| Compound | Symmetry | Case | experiment | Theory | Remark | Result |
|---|---|---|---|---|---|---|
| Cu2CaSiSSe3 | Cm | - | - | HSE | - | calculated minimum vertical band gap 2.647 eV |
| SnCo5As2 | Immm | - | - | r²SCAN | - | net spin moment 0.63 μ_B/atom |
| MgSrBaS2I2 | Cmcm | - | - | HSE | - | calculated band gap Eg 3.22 eV |
| AlZn3La | I4mm | at 4 GPa | - | SevenNet-0 (machine-learned potential) | - | volume 19.1 Å³ per atom |
| Nb13LiO33 | C2/m | +0.75% shear strain between [100] and [010] | - | r2SCAN+D3(BJ) | doubtful: the cells may differ in a second way, such as a distortion that only some of them made, so their differences needn't come from the stated change | reciprocal of the direction-averaged inverse hole effective mass 7.754 m_e; total energy per atom referenced to zero strain 0.007 meV atom⁻¹ |
| AlTaNb2W4 | C2/m | - | - | r²SCAN | - | ΔEf -0.05 eV per atom |
| Ge2Sn3C3 | Pm | - | - | HSE | - | calculated band gap Eg 0.00 eV |
| MnCoAl4O8 | F-43m | - | - | r2SCAN+rVV10 | not the ground state | electron effective mass m* 4.69 m_e |
| PdNi11Nb2Ca2 | I4/mmm | - | - | SevenNet-0 (machine-learned potential) | - | lowest zone-center optical phonon frequency (negative if imaginary) 77.07 cm-1 |
| Sr2MnGe2OS6 | P-421m | no spin | - | r2SCAN+rVV10 | - | E − EFM (FM-initialized reference) 3098 meV per Mn atom |
| Mn2YB2 | I4/mmm | - | - | MACE-MPA-0 (machine-learned potential) | - | K0 99 GPa |
| Ga3InPSb3 | Amm2 | -1.5% biaxial strain in the (100) plane | - | GGA-PBEsol | - | volume 27.2 Å³ per atom |
| C6H8O4 | P1 | at 4 GPa | - | r2SCAN+D3(BJ) | - | volume 7.3 Å³ per atom |
| PbTaC2 | P3m1 | - | - | r2SCAN+rVV10 | - | electronic density of states near the Fermi level (within about 0.4 eV) 0.315 states/eV per atom |
| SiGeS4 | I-4 | - | - | MS1 | - | electron effective mass m* 1.04 m_e |
| Ti2Fe2Rh2GaAl | P-4m2 | - | - | AM05 | doubtful: it includes the strain energy of another functional's geometry | ΔEf -0.74 eV per atom |
| MgCd4Te5 | R3m | - | - | SevenNet-l3i5+D3(BJ) (machine-learned potential) | - | K0 39 GPa |
| MgCN2 | R-3m | - | - | GGA-PBEsol | - | volume 10.9 Å³ per atom |
| CuAs3O8 | C2/m | - | - | MACE-MPA-0 (machine-learned potential) | without LO-TO splitting | highest phonon wavenumber at q = 0 (without LO–TO splitting) 873 cm-1 |
| Pt2Cu2Ga | R-3m | - | - | r²SCAN | - | K0 184 GPa |
| MnHf2 | C2/m | - | - | HSE12s | - | calculated band gap Eg 0.00 eV |
| VTaSe5 | P-1 | - | - | PET-OMAD-S (machine-learned potential) | without LO-TO splitting | highest phonon wavenumber at q = 0 (without LO–TO splitting) 300 cm-1 |
| Co2Nb2SiGe | P-4m2 | +2.4% uniaxial strain along [001] | - | HSE | doubtful | electron effective mass m* 1.37 m_e |
| Ni3PdCo3Fe7 | P4mm | - | - | PBEsol+SOC | - | net spin moment 1.82 μ_B/atom |
| U3Si | I4/mmm | - | U3Si (Pm-3m): volume 20.52 Å³/atom (diffraction) | PBEsol+SOC | - | volume 18.5 Å³ per atom |
| AgGe2P3 | Cc | - | - | GGA-PBEsol | - | volume 20.7 Å³ per atom |
| SrEuPd4Sn4 | P4mm | - | - | SevenNet-l3i5 (machine-learned potential) | without LO-TO splitting | highest phonon wavenumber at q = 0 (without LO–TO splitting) 171 cm-1 |
| PtAuPd6 | P4/mmm | - | - | HSE | - | ΔEf -0.04 eV per atom |
| TiIrRhAl | I-4m2 | - | - | HSE | - | calculated band gap Eg 0.00 eV |
| BiMn2Na3O6 | C2 | +0.75% biaxial strain in the (001) plane | - | r²SCAN | - | largest local spin magnetic moment μ_spin 3.671 μ_B; total energy per atom referenced to zero strain 1.016 meV atom⁻¹; average in-plane stress (tensile positive) 1.891 GPa |
| AgAu2InSn2 | P-4m2 | - | - | GGA-PBEsol | - | K0 83 GPa |
| PbSrBa2S4 | P2/m | - | - | r²SCAN | - | K0 49 GPa |